Calculated properties

La2FeScO6 (R-3), +3% uniaxial strain along [0001] | LDA (VWN) | maximum local spin moment 3.860 Bohr magnetons
K4ZnP2 (R-3m) | r²SCAN | calculated minimum direct energy gap 1.403 eV
ZnO (zinc(II) oxide) (P42/mnm), uniaxially strained by -1.5% along [100] | PET-OMat-S (machine-learned potential) (remark: without LO-TO splitting) | top zone-centre optical mode 553 1/cm; vs experiment: ZnO (P63mc): highest zone-centre phonon = 552 cm⁻¹ (the silent B1 mode, at 10 K, by inelastic neutron scattering, on a single crystal)
As3 Bi1 Ga4 (Pmm2), biaxial ε∥ = -0.75%, (001) plane | LAK | calculated Eg 0.00 eV
ZrSnO4 (P-3m1) | LDA | cell volume per atom 13.2 Å³ per atom
Al1 Li3 Sr1 Te4 (P-43m), (001) plane strained biaxially by +2%, remaining dimensions unchanged | PBE | average nearest-neighbor distance 2.826 Å | shortest Al nearest-neighbour distance 2.688 Å | distance from Al to its farthest first-shell neighbor 2.688 Å
In2AlSbAs2 (Imm2), on the lattice of In2GaSbAs2 | PET-OMat-S (machine-learned potential) | frequency of the lowest Γ-point optical mode (negative values denote imaginary frequencies) 53.36 1/cm
LuNbMo4 (F-43m) | PBEsol | cell volume per atom 17.6 Å³ per atom
ordered Mg0.25Cd0.5Zn0.25O (Cm) | HSE06@PBE | calculated Eg 1.85 eV
Au1 H1 O2, two-dimensional structure | HSEsol (remark: doubtful) | electron affinity χ 4.63 eV
Cl6 Na2 W1 Zr1 (P-3m1) | MACE-MPA-0 (machine-learned potential) (remark: doubtful: it relaxed to a cell whose proportions differ from the given one's by over 8%) | elastic constant C11 45.44 GPa | elastic constant C12 23.72 GPa | elastic constant C13 14.47 GPa | elastic constant C33 39.72 GPa | elastic constant C44 -12.21 GPa
In2AlP3 (P-3m1), P3m1 order with 33% unlike pairs | PBE | cell volume per atom 19.5 Å³ per atom
AuScO3 (C2/c) | SevenNet-l3i5 (machine-learned potential) | frequency of the lowest Γ-point optical mode (negative values denote imaginary frequencies) 93.37 1/cm
Mo (molybdenum), at a pressure of 10 GPa | PBE | cell volume per atom 15.2 Å³ per atom; vs experiment: Mo (Im-3m) at ambient pressure: volume = 15.57 Å³/atom (diffraction)
Ag1 O3 Te1 Tl1 (Iba2), under +3.38% shear between [100] and [010] | r²SCAN | effective mass of electrons 0.58 m_0
GaAlN2 (P4/mmm) | SCAN (remark: without LO-TO splitting) | top zone-centre optical mode 697 1/cm
C16 Zr2Ni, biaxial ε∥ = +1%, (001) plane | PBEsol | DOS within ~0.2 eV of EF 1.126 states/eV per atom
AuCl, sheet, +1% biaxial strain in its plane | PBE+D3 | calculated Eg 2.20 eV
cubic lanthanum manganese oxide, at a pressure of 12 GPa | CHGNet 0.3.0 (machine-learned potential) | cell volume per atom 11.6 Å³ per atom; vs experiment: LaMnO3 (Pnma) at ambient pressure: volume = 12.14 Å³/atom (diffraction)
Al2 As1 Ga2 N3 (P3m1), under +2.4% shear between [0001] and [1-100] | PBE (remark: doubtful: the average over energy may be far from the value at the Fermi level itself, and can even change the other way) | DOS within ~0.2 eV of EF 0.112 states/eV per atom
BiVO4 (bismuth orthovanadate) (Cmmm) | RPBE (remark: doubtful: so small a gap may close between the k-points) | calculated Eg 0.06 eV
ScAlO3 (I4/mcm) | SevenNet-0+D3(BJ) (machine-learned potential) | cell volume per atom 9.5 Å³ per atom; vs experiment: ScAlO3 (Pnma): volume = 9.30 Å³/atom (293 K, diffraction)
Al1 As1 Ga2 Sb2 (P3m1) | PBEsol | calculated Eg 0.18 eV
Ba1 Ni1 O6 Sr1 W1 (F-43m), uniaxially strained by +0.8% along [001] | r²SCAN | maximum local spin moment 1.696 Bohr magnetons | strain energy 0.393 meV atom⁻¹ | uniaxial normal stress (compression negative) 1.376 GPa
CrMoN2 (P3m1) | PET-OMat-S (machine-learned potential) | elastic constant C11 245.7 GPa | elastic constant C12 189.2 GPa | elastic constant C13 184.8 GPa | elastic constant C33 339.0 GPa | elastic constant C44 -70.21 GPa
Bi1 Sb3 Te6 (R3m), biaxial ε∥ = -0.75%, (0001) plane | PBE+D3(BJ) | cell volume per atom 31.8 Å³ per atom
Al5 As3 Ga1 P3 (P3m1) | PBEsol | elastic constant C13 39.50 GPa | elastic constant C33 160.0 GPa | elastic constant C44 33.82 GPa | Poisson's ratio (Hill) 0.275 | hardness (Vickers, empirical estimate) 6.303 GPa | longitudinal wave velocity of the polycrystalline aggregate 6.341 km/s
Pd1 Pt1 Se2 Te2 (Pm), at a pressure of 0.5 GPa | PBE | DOS within ~0.2 eV of EF 0.417 states/eV per atom
CuSbTe2 (copper antimony ditelluride) (R3m) | PBE | cell volume per atom 32.6 Å³ per atom
Ba3ZrTi2O9 (Cmmm), -0.8% uniaxial strain along [100] | PET-OMAD-S (machine-learned potential) | cell volume per atom 13.2 Å³ per atom
ordered In0.25Ga0.5Al0.25P (Cm) | LDA | calculated minimum direct energy gap 1.213 eV
Mg3MnO4 (C2/m) | PBEsol (remark: doubtful) | mh* (harmonic average over directions) 2.189 m_0